CsRb(N₃)₂ (No. 83) / r2SCAN / formation energy from the elements: -0.18 eV per atom
KNaB2O4 (R32) / r2SCAN / formation energy from the elements: -2.42 eV per atom
RbIrPbH₆ (No. 160) / r2SCAN / formation energy from the elements: -0.21 eV per atom
SrSiN₂ (No. 166) / r2SCAN / formation energy from the elements: -0.60 eV per atom
Li3NbS4 (I-42m) / r2SCAN / formation energy from the elements: -1.33 eV per atom
CuInSi₂P₄ (No. 82) / r2SCAN / formation energy from the elements: -0.30 eV per atom
Ge₂TeSe (No. 160) / rev-vdW-DF2 / formation energy from the elements: -0.16 eV per atom
Si₂B₃ON₅ (No. 8) / r2SCAN / formation energy from the elements: -1.51 eV per atom
KBa (No. 164) / r2SCAN / formation energy from the elements: 0.01 eV per atom
Li₂SrBi₂ (No. 129) / r2SCAN+rVV10 / formation energy from the elements: -0.77 eV per atom
Ba₂OIF (No. 67) / r2SCAN+rVV10 / formation energy from the elements: -3.13 eV per atom
K₄Ga₃AlSi₄O₁₆ (No. 82) / PBEsol / formation energy from the elements: -2.47 eV per atom
Cs₃K₉O₄I₄ (No. 123) / r2SCAN+rVV10 / formation energy from the elements: -1.42 eV per atom
Cs4TiGeO6 (Cmc21) / r2SCAN+rVV10 / formation energy from the elements: -2.32 eV per atom
CsTlCO₃ (No. 156) / r2SCAN / formation energy from the elements: -1.50 eV per atom
Mg₃Sc₂Ge₃O₁₂ (No. 230) / r2SCAN / formation energy from the elements: -2.64 eV per atom
CdZnTe2 (P-4m2) / r2SCAN / formation energy from the elements: -0.56 eV per atom
Th₃Pd₄ (No. 148) / r2SCAN+rVV10 / formation energy from the elements: -0.81 eV per atom
Pb₂(NO₃)F₃ (No. 8) / r2SCAN+rVV10 / formation energy from the elements: -1.58 eV per atom
CsSbSe₂ (No. 9) / r2SCAN / formation energy from the elements: -0.81 eV per atom
NbP2 (C2/m) / r2SCAN / formation energy from the elements: -0.77 eV per atom
α-quartz-type aluminium orthophosphate / r2SCAN+rVV10 / formation energy from the elements: -2.89 eV per atom [measured: formation enthalpy = -1734 kJ/mol (298.15 K, HF solution calorimetry of Juza et al.)]
CaZnSi₂ (No. 63) / r2SCAN+rVV10 / formation energy from the elements: -0.36 eV per atom
LiBaScF₆ (No. 216) / r2SCAN / formation energy from the elements: -3.97 eV per atom